Calculated properties

When 2H-MoTe2 (space group P6_3/mmc) is calculated with r2SCAN meta-GGA, the volume is 27.0 Å³ per atom. Experimentally, it has a volume of 24.96 Å³/atom (diffraction).
When In14HgGe6S28 (space group P-1) is calculated with r2SCANh, the net magnetic moment is 0.00 μB per atom.
We ran r2SCAN meta-GGA on the (110) surface of Sn2AuPtLa (space group P2_1/m) and found that its surface energy is 1.01 J/m².
When 2H graphite (C) is calculated with r2SCAN+D4, the bulk modulus is 162 GPa. In the lab, C (P63/mmc) shows a bulk modulus of 33.8 GPa (graphite, 298 K, X-ray compression).